DFT results

S2W, neutral V_W in a sheet, supercell of 36 atoms / DFT (LDA) / ionization potential 5.79 eV
LaO8TaTi2(100) (I-4m2, tetragonal), film thickness 7.1 Å / PET-OMat-S (machine-learned potential) / surface energy 0.17 J/m²
Al5GaN6 (P31m, trigonal) / PET-MAD-S 1.6 (machine-learned potential) / volume 10.6 Å³ per atom
MgO4Sn3 (I4mm, tetragonal), 2D sheet, 2 layers thick / PBE0@PBE (remark: doubtful) / ionization potential 6.01 eV
Pd2SeTe (P-6m2, hexagonal) / SevenNet-l3i5 (machine-learned potential) / volume 20.7 Å³ per atom
BrCl2CsPb (P4/mmm, tetragonal) / DFT-PBE (remark: doubtful: it includes the strain energy of another functional's geometry) / energy of mixing from CsPbCl3 and CsPbBr3 in the Pm-3m structure 1.682 meV/atom
MoTa2W3 (Cmm2, orthorhombic) / DFT-PBEsol / volume 16.2 Å³ per atom
SrZrO3 (Pnma), (100) surface, 8.7 Å film / DFT-r2SCAN (remark: doubtful: it includes the strain energy of another functional's geometry) / surface energy 1.35 J/m²
Pt3S2Se4 (R3, rhombohedral), 2D sheet, 1L nanosheet / optB88-vdW / energy of formation -0.31 eV per atom
N3NbTa2 (P-62c, hexagonal) / DFT-PBEsol / density of states within about 0.4 eV of the Fermi level 0.113 states/eV per atom / shear modulus (Hill average) 190.5 GPa / Young's modulus (Hill average) 476.8 GPa / elastic constant C11 545.5 GPa / elastic constant C12 221.5 GPa / elastic constant C13 164.4 GPa
WSTe (P-3m1), sheet, 5 layers / DFT (LDA) (remark: doubtful) / ionization potential 5.19 eV
As3Ga2In(100) (Imm2, orthorhombic), film thickness 8.1 Å / rSCAN / electron affinity 3.95 eV
GeS4Sn (P3m1, trigonal), neutral Sn_Ge, 24 atoms per supercell, pure elements as reference / r²SCAN+D3(BJ) / defect formation energy -0.75 eV
N3Nb2Ta (P-6m2, hexagonal), neutral V_Ta, supercell of 24 atoms / DFT-PBE / density of states within about 0.4 eV of the Fermi level 0.273 states/eV per atom
dhcp Al (P63/mmc), Pb substituting for Al (site 2 of 2), 1 in 36 / DFT-PBE / density of states within about 0.4 eV of the Fermi level 0.408 states/eV per atom
GaP / HSE06+D3(BJ) / computed widest gap near the Fermi level 2.288 eV / computed gap between filled and empty levels 2.288 eV [experiment: band gap 2.34 eV (zinc blende, 10 K)]